DFT results

## PbSi7C8 (P3m1, no. 156)
AM05 results
calculated smallest direct gap: 0.835 eV

## ordered W0.5Mo0.5S2 (P-3m1, no. 164)
PBE0@PBE results
calculated smallest direct gap: 2.910 eV
measured: W0.5Mo0.5S2 (alloy, P63/mmc): smallest direct gap = 1.92 eV (80 K, reflectance)

## PbAl2ZrO6 (P4/mmm, no. 123)
DFT-PBEsol results
calculated smallest direct gap: 2.664 eV

## rutile magnesium fluoride
GW (G₀W₀@PBEsol) results
calculated smallest direct gap: 11.51 eV
measured: band gap = 12.4 eV (reflectance)